Measurements on unstrained MgSe (rock salt, Fm-3m) find a density of 4.21 g/cm³. We ran r²SCAN on zinc blende MgSe [No. 216] (+1.2% equibiaxial strain in (111)) and found that its lattice constant a is 5.968 Å, its density is 3.227 g/cm³, its mean distance to the nearest neighbour is 2.575 Å, its shortest distance from Mg to its first shell of neighbours is 2.575 Å, its longest distance from Mg to its first shell of neighbours is 2.588 Å and its strain normal to the (111) plane is -0.911 %. We ran r²SCAN on MgCdS2 [No. 141] and found that its lattice constant a is 5.337 Å, its lattice constant c is 10.71 Å, its density is 4.374 g/cm³ and its mean distance to the nearest neighbour is 2.609 Å. Experimentally, Sc3InN (Pm-3m) has a = 4.45 Å (powder). We ran r²SCAN on antiperovskite Sc3InN and found that its lattice constant a is 4.455 Å, its density is 4.954 g/cm³ and its mean distance to the nearest neighbour is 2.412 Å. We ran r²SCAN on Ru2PtNi [No. 65] (+1.6% equibiaxial strain in (100)) and found that its lattice constant a is 5.177 Å, its lattice constant b is 7.774 Å, its lattice constant c is 2.697 Å, its density is 13.95 g/cm³, its mean distance to the nearest neighbour is 2.588 Å and its shortest distance from Pt to its first shell of neighbours is 2.588 Å. We ran r²SCAN on BeZnTe2 [No. 115] and found that its lattice constant a is 4.152 Å, its lattice constant c is 5.926 Å, its density is 5.357 g/cm³, its mean distance to the nearest neighbour is 2.518 Å, its shortest distance from Te to its first shell of neighbours is 2.483 Å and its longest distance from Te to its first shell of neighbours is 2.622 Å. When NiSi2 (Fm-3m) is measured, a = 5.395 Å (fluorite) and the density is 4.86 g/cm³. We ran r²SCAN on NiSi2 [No. 225] and found that its lattice constant a is 5.386 Å, its density is 4.883 g/cm³ and its mean distance to the nearest neighbour is 2.332 Å. Experimentally, unstrained Ti2N (P42/mnm) has a density of 4.913 g/cm³ (X-ray density). Experimentally, unstrained Ti2N (rutile, P42/mnm) has a = 4.945, c = 3.034 Å. When ε-Ti2N (-1.5% uniaxial deformation along [110]) is calculated with r²SCAN, the lattice constant a is 4.905 Å, the lattice constant c is 3.032 Å, the density is 4.996 g/cm³, the mean distance to the nearest neighbour is 2.056 Å, the shortest distance from Ti to its first shell of neighbours is 2.042 Å and the longest distance from Ti to its first shell of neighbours is 2.081 Å. We ran r²SCAN+D3(BJ) on AlSeCl7 [No. 1] and found that its lattice constant a is 6.289 Å, its lattice constant b is 8.184 Å, its lattice constant c is 9.710 Å, its density is 2.433 g/cm³, its mean distance to the nearest neighbour is 2.147 Å and its shortest distance from Se to its first shell of neighbours is 2.152 Å. When unstrained Hf2InN (Cr2AlC type, P63/mmc) is measured, c = 14.74 Å. When Hf2InN [No. 194] (+2% equibiaxial strain in (11-20)) is calculated with r²SCAN, the lattice constant a is 3.274 Å, the lattice constant c is 15.07 Å, the density is 11.72 g/cm³, the mean distance to the nearest neighbour is 2.468 Å, the shortest distance from Hf to its first shell of neighbours is 2.247 Å and the longest distance from Hf to its first shell of neighbours is 2.288 Å. We ran PBEsol on La2RuC [No. 71] and found that its lattice constant a is 3.719 Å, its lattice constant b is 3.888 Å, its lattice constant c is 14.16 Å, its density is 6.342 g/cm³ and its mean distance to the nearest neighbour is 2.241 Å. When NiIr3Co4 [No. 21] is calculated with r²SCAN, the lattice constant a is 5.199 Å, the lattice constant b is 7.316 Å, the lattice constant c is 5.171 Å, the density is 14.71 g/cm³ and the mean distance to the nearest neighbour is 2.553 Å. We ran r²SCAN on Ca4Ga2Al [No. 166] and found that its lattice constant a is 5.156 Å, its lattice constant c is 25.33 Å, its density is 2.791 g/cm³ and its mean distance to the nearest neighbour is 3.146 Å. We ran r²SCAN on MgRhN [No. 131] and found that its lattice constant a is 3.700 Å, its lattice constant c is 5.828 Å, its density is 5.879 g/cm³, its mean distance to the nearest neighbour is 2.018 Å and its mean distance from Mg to its 4 nearest neighbours is 2.355 Å. We ran r²SCAN on SrCuAl3 [No. 42] and found that its lattice constant a is 6.032 Å, its lattice constant b is 6.028 Å, its lattice constant c is 11.13 Å, its density is 3.809 g/cm³, its mean distance to the nearest neighbour is 2.670 Å and its mean distance from Cu to its 5 nearest neighbours is 2.527 Å. When HgS (phase not stated) is measured, the density is 8.1 g/cm³. When HgS [No. 5] is calculated with r²SCAN+D3(BJ), the lattice constant a is 7.238 Å, the lattice constant b is 4.180 Å, the lattice constant c is 9.549 Å, the density is 8.024 g/cm³, the mean distance to the nearest neighbour is 2.380 Å and the mean distance from S to its 2 nearest neighbours is 2.380 Å. In the lab, unstrained In3Te4 (hR7, R-3m) shows a = 4.27, c = 40.9 Å. When In3Te4 [R-3m] (+1.5% uniaxial strain along [1-100]) is calculated with r²SCAN+D3(BJ), the lattice constant a is 4.313 Å, the lattice constant c is 41.05 Å, the density is 6.503 g/cm³, the mean distance to the nearest neighbour is 2.932 Å, the shortest distance from In to its first shell of neighbours is 2.866 Å and the longest distance from In to its first shell of neighbours is 3.271 Å. We ran r²SCAN on MoWGe4 [Cmmm] and found that its lattice constant a is 4.696 Å, its lattice constant b is 8.184 Å, its lattice constant c is 4.698 Å, its density is 10.49 g/cm³, its mean distance to the nearest neighbour is 2.666 Å and its shortest distance from Mo to its first shell of neighbours is 2.696 Å. When Ga3AlNAs3 [No. 6] (+1% equibiaxial strain in (001)) is calculated with r²SCAN, the lattice constant a is 6.272 Å, the lattice constant b is 3.786 Å, the lattice constant c is 6.556 Å, the density is 5.066 g/cm³, the mean distance to the nearest neighbour is 2.215 Å and the shortest distance from As to its first shell of neighbours is 2.367 Å. When SnGeSi4 [No. 156] is calculated with r²SCAN, the lattice constant a is 4.001 Å, the lattice constant c is 19.72 Å, the density is 3.690 g/cm³, the mean distance to the nearest neighbour is 2.410 Å, the shortest distance from Si to its first shell of neighbours is 2.344 Å and the longest distance from Si to its first shell of neighbours is 2.599 Å. When AlO [I4/mmm] is calculated with HSE06, the lattice constant a is 3.503 Å, the lattice constant c is 8.304 Å, the density is 2.802 g/cm³, the mean distance to the nearest neighbour is 1.916 Å and the mean distance from Al to its 4 nearest neighbours is 1.916 Å. When MgPb3Sn2Te6 [No. 12] is calculated with r²SCAN, the lattice constant a is 19.71 Å, the lattice constant b is 4.517 Å, the lattice constant c is 9.064 Å, the density is 6.987 g/cm³, the mean distance to the nearest neighbour is 3.125 Å and the β of the conventional cell is 103.7 °. In experiments on unstrained SiO2 (amorphous, fused quartz), the density is 2200 kg/m³ (298 K). We ran HSE06 on SiO2 [No. 5] (-2.4% equibiaxial strain in (010)) and found that its lattice constant a is 4.980 Å, its lattice constant b is 8.744 Å, its lattice constant c is 8.164 Å, its density is 2.246 g/cm³, its mean distance to the nearest neighbour is 1.606 Å and its shortest distance from Si to its first shell of neighbours is 1.602 Å. When LiAgGa2S4 [No. 121] (+1.2% equibiaxial strain in (001)) is calculated with HSE06, the lattice constant a is 5.346 Å, the lattice constant c is 11.74 Å, the density is 3.786 g/cm³, the mean distance to the nearest neighbour is 2.353 Å, the shortest distance from Ag to its first shell of neighbours is 2.543 Å and the longest distance from Ag to its first shell of neighbours is 2.543 Å. When RbK2ReO4 [No. 82] is calculated with HSE06, the lattice constant a is 6.277 Å, the lattice constant c is 8.077 Å, the density is 4.319 g/cm³, the mean distance to the nearest neighbour is 2.162 Å, the shortest distance from Re to its first shell of neighbours is 1.808 Å and the longest distance from Re to its first shell of neighbours is 1.808 Å.